crystal	symmetry	theory	remark	incompressibility [GPa]	experiment
trigonal Bi1 Cu3 In1 Ni1	P3m1	PET-OMat-S (machine-learned potential)	doubtful: it relaxed to a cell whose proportions differ from the given one's by over 8%	74	-
rhombohedral O3 Sn1 Sr1	R-3	PET-MAD-S 1.6 (machine-learned potential)	-	124	-
monoclinic Al1 O3 Sc1	P21/m	GAM	-	141	Al1 O3 Sc1 (Pnma): bulk modulus 218 GPa (isothermal equation of state from diffraction to 5.2 GPa)
CsWSO6	P312	PET-OMat-S (machine-learned potential)	-	63	-
Al3Co4Ag	P3m1	PET-OMat-S (machine-learned potential)	-	124	-
tetragonal Au3 Cu1 Sc4	P4/mmm	MACE-MPA-0 (machine-learned potential)	-	83	-
hexagonal C2 In1 Sc4 Sn1	P-6m2	PET-OMAD-S (machine-learned potential)	-	83	-
tetragonal Au1 Ga1 S2	P42/m	PBEsol	-	8	-
monoclinic Cu1 Ga2 Li1 S2 Se2	C2	PET-OMAD-S+D3(BJ) (machine-learned potential)	-	62	-
tetragonal Ag1 Ba1 Ga6	P4/mmm	PET-OMat-S (machine-learned potential)	-	48	-
rhombohedral Ni4 Ti1	R-3m	r²SCAN	-	179	-
trigonal As1 Ca1 Cu2 Sb1	P3m1	r²SCAN	-	64	-
cubic Cu7 Nb1	Fm-3m	HSE06	doubtful	123	-
orthorhombic Cd2 Mg2 Se5 Zn1	Imm2	PET-MAD-S 1.6 (machine-learned potential)	-	50	-
tetragonal In1 Sb2 Sn1	P4/mmm	PET-OMAD-S (machine-learned potential)	-	54	-
cubic Fe1 Re7	Fm-3m	PBEsol	-	372	-